1. B2 WMo (Pm-3m, no. 221): EAM (force field) volume 16 Å³ per atom
2. NbMo (P4/mmm, no. 123), 3 + 3 superlattice: PBEsol volume 16 Å³ per atom
3. wurtzite beryllium oxide, -1% biaxial strain in the (0001) plane: MACE-MPA-0 (machine-learned potential) volume 7 Å³ per atom [experiment: unstrained BeO (P63mc): volume 6.90 Å³/atom (diffraction)]
4. sodium indate (NaInO2) (R-3m, no. 166): PET-OMAD-S (machine-learned potential) volume 12 Å³ per atom
5. NbWMo2 (Fm-3m, no. 225): PET-MAD-S 1.6 (machine-learned potential) volume 16 Å³ per atom
6. MoVC2 (P-3m1, no. 164): MACE-MPA-0 (machine-learned potential) volume 10 Å³ per atom
7. cadmium chloride (CdCl2) (R-3m, no. 166): PET-MAD-S 1.6+D3(BJ) (machine-learned potential) volume 25 Å³ per atom [experiment: volume 24.94 Å³/atom (diffraction)]
8. maldonite (Au2Bi): LDA volume 21 Å³ per atom [experiment: volume 20.87 Å³/atom (diffraction)]
9. SrGaSnH (P3m1, no. 156): PBE volume 23 Å³ per atom [experiment: volume 22.59 Å³/atom (diffraction)]
10. Ba3Sr5 (I4/mmm, no. 139): PBEsol volume 55 Å³ per atom
11. BaCd2As2 (C2/m): PBEsol volume 27 Å³ per atom
12. sodium hexafluoroantimonate (NaSbF6) (Fm-3m, no. 225), at 1.5 GPa: PET-OMAD-S (machine-learned potential) volume 18 Å³ per atom [experiment: NaSbF6 (Fm-3m) at ambient pressure: volume 17.13 Å³/atom (diffraction)]
13. InAlP2 (P-4m2, no. 115), -2.4% uniaxial strain along [100]: PBEsol volume 23 Å³ per atom
14. B1 lithium chloride: r2SCAN volume 17 Å³ per atom [experiment: volume 17.00 Å³/atom (diffraction)]
15. rock-salt SrTe (Fm-3m): PET-OMAD-S (machine-learned potential) volume 36 Å³ per atom
16. vacancy-ordered double perovskite Cs2SnCl6 (Fm-3m): PET-OMAD-S (machine-learned potential) volume 31 Å³ per atom [experiment: volume 30.77 Å³/atom (diffraction)]
17. NaTl-type LiZn (Fd-3m): PBE volume 15 Å³ per atom [experiment: volume 15.14 Å³/atom (diffraction)]
18. CaAg3 (Pm-3m): PBE volume 21 Å³ per atom
19. boron nitride (BN) (P-6m2, no. 187), -3% biaxial strain in the (0001) plane: optB88-vdW volume 8 Å³ per atom [experiment: unstrained BN (F-43m): volume 5.91 Å³/atom (diffraction)]
20. zinc-blende cadmium telluride (F-43m, no. 216): rSCAN volume 35 Å³ per atom [experiment: volume 34.01 Å³/atom (diffraction)]
21. TaBe2 (Fd-3m, no. 227): PBEsol volume 11 Å³ per atom
22. B1 lead sulfide, started as rocksalt: PBEsol volume 26 Å³ per atom [experiment: volume 25.91 Å³/atom (150 K, diffraction)]
23. L12 Pt3Sn, at 6 GPa: optB88-vdW volume 17 Å³ per atom [experiment: Pt3Sn (Pm-3m) at ambient pressure: volume 16.00 Å³/atom (diffraction)]
24. rhombohedral bismuth (R-3m, no. 166): PET-OMat-S (machine-learned potential) volume 37 Å³ per atom [experiment: volume 35.38 Å³/atom (diffraction)]
25. carbon (C) (Fd-3m, no. 227), at 4 GPa: PBEsol volume 6 Å³ per atom [experiment: C (Fd-3m) at ambient pressure: volume 5.67 Å³/atom (293 K, diffraction)]
26. NiCu3 (P-6m2, no. 187): PBE volume 12 Å³ per atom
27. lithium (Li) (Fm-3m, no. 225): PBE volume 20 Å³ per atom [experiment: volume 21.35 Å³/atom (diffraction)]
28. InBAs2 (P-4m2): LDA volume 19 Å³ per atom
29. boron subarsenide (B6As) (R-3m, no. 166): WC volume 9 Å³ per atom
30. delafossite CuAlO2 (R-3m), -0.5% biaxial strain in the (0001) plane: PBEsol+D3 volume 10 Å³ per atom [experiment: unstrained CuAlO2 (R-3m): volume 10.04 Å³/atom (diffraction)]
31. MgBe2N2 (P-3m1, no. 164), -1% uniaxial strain along [0001]: PBEsol volume 8 Å³ per atom [experiment: unstrained MgBe2N2 (P-3m1): volume 7.70 Å³/atom (diffraction)]
32. rock-salt titanium carbide, +0.8% biaxial strain in the (110) plane: PET-OMAD-S (machine-learned potential) volume 10 Å³ per atom [experiment: unstrained TiC (Fm-3m): volume 10.13 Å³/atom (diffraction)]